formula & space group & system & method & V/N [Å^3/atom] & measured \\
\hline
HoPr3FeAl & F-43m & - & DFT-PBE & 26.4 & - \\
GeSi5 & C2/m & - & PET-OMat-S (machine-learned potential) & 20.9 & - \\
W & Im-3m & - & DFT-PBEsol & 15.7 & volume 15.85 Å³/atom (diffraction) \\
GeTiO4 & P63mc & - & DFT (LDA) & 22.1 & - \\
ZnHgSSe & Pmm2 & - & Stillinger-Weber (force field) & 23.9 & - \\
MgScGe2 & Amm2 & +0.8% biaxial strain in the (001) plane & DFT-PBEsol & 19.1 & - \\
hexagonal sodium antimonide & P63/mmc & +1.6% equibiaxial strain in (0001) & RPBE & 32.0 & unstrained Na3Sb (P63/mmc): volume 29.48 Å³/atom (diffraction) \\
Al2NAs & P3m1 & - & vdW-DF & 17.1 & - \\
LiCS2 & P21/c & - & DFT-PBEsol & 16.8 & - \\
SrGa2Sn & P4/mmm & at 0.5 GPa & DFT-PBE & 24.9 & - \\
LaBiAl2O6 & R32 & +0.75% equibiaxial strain in (0001) & PET-OMAD-S (machine-learned potential) & 11.0 & - \\
Li2SrSnS4 & I-42m & [100] axis strained uniaxially by -1.2% & DFT-PBE & 22.7 & unstrained Li2SrSnS4 (I-42m): volume 21.94 Å³/atom (296 K, diffraction) \\
C14 HfAl2 & - & -0.8% equibiaxial strain in (0001) & DFT-PBEsol & 16.7 & - \\
famatinite-type Cu3AsSe4 & - & P = 1.5 GPa & CHGNet 0.3.0 (machine-learned potential) & 21.6 & - \\
4H diamond (carbon) & - & - & CHGNet 0.3.0 (machine-learned potential) & 5.7 & C (Fd-3m): volume 5.67 Å³/atom (283 K, diffraction) \\
fcc titanium & - & - & AM05 & 16.7 & Ti (P63/mmc): volume 17.66 Å³/atom (diffraction) \\
Fe3NiB2 & Fmm2 & - & DFT-PBEsol & 8.7 & - \\
RbPbI2Br & Pmmm & P = 3 GPa & DFT-r2SCAN & 39.2 & - \\
MgAl2ZrO6 & R32 & - & MACE-MPA-0 (machine-learned potential) & 9.7 & - \\
Ge2SbGaS5 & P3m1 & - & rev-vdW-DF2 & 20.7 & - \\
w-indium nitride & - & [0001] axis strained uniaxially by -1.5% & DFT-PBEsol & 15.3 & unstrained InN (P63mc): volume 15.39 Å³/atom (diffraction) \\
PdNi3Si4 & Pm & - & PET-OMat-S (machine-learned potential) & 12.9 & - \\
Pt2NiAg2Cu7 & Pmm2 & - & DFT (LDA) & 12.4 & - \\
2H-MoTe2 & P63/mmc & at 1.5 GPa & DFT (LDA) & 23.6 & MoTe2 (P63/mmc) at ambient pressure: volume 24.96 Å³/atom (diffraction) \\